Computed values

We ran PBEsol on SrCsAs [P4/nmm] and found that its frequency of the lowest Γ-point optical mode (negative values denote imaginary frequencies) is 29.95 cm-1.
We ran LDA on SnZnCa [P63/mmc] and found that its volume is 22.7 Å³/atom. Experiment gives SnZnCa (P63mc) a volume of 23.86 Å³/atom (diffraction).
When beta-C2H2O4 (P = 3 GPa) is calculated with MACE-MPA-0+D3(BJ) (machine-learned potential) (remark: doubtful: it relaxed to a cell whose proportions differ from the given one's by over 8%; without LO-TO splitting), the ω_max(Γ) is 2389 cm-1.
When NbZrAs2 [P63mc] is calculated with AM05, the calculated band gap is 0.00 eV.
We ran PBEsol on PbZnP2 [I-42d] (+3% (001) biaxial strain) and found that its frequency of the lowest Γ-point optical mode (negative values denote imaginary frequencies) is 60.86 cm-1.
When GaSc4C2Sb [P-6m2] is calculated with PBEsol (remark: doubtful: the average over energy may be far from the value at the Fermi level itself, and can even change the other way), the mean density of states in a window of roughly ±0.2 eV centred on E_F is 0.409 states/eV per atom.
When Ru5TaSi4 [P4/mmm] is calculated with r2SCAN, the frequency of the lowest Γ-point optical mode (negative values denote imaginary frequencies) is 22.02 cm-1.
We ran SevenNet-l3i5 (machine-learned potential) on Ca2RbBO3Br2 [R32] and found that its volume is 30.5 Å³/atom.
We ran r2SCAN+D3(BJ) on TiCsO6I [P312] and found that its volume is 17.3 Å³/atom.
When GaIn2Zn3Pd3Rh3 [Cmm2] is calculated with PBEsol, the E_f is -0.51 eV/atom.
We ran r2SCAN on NaLiCdO2 [C2/m] (+1.5% biaxial strain in the (001) plane) and found that its calculated band gap is 1.48 eV.
When ZrBe5 [P6/mmm] is calculated with rMS-RPBEl, the volume is 10.6 Å³/atom.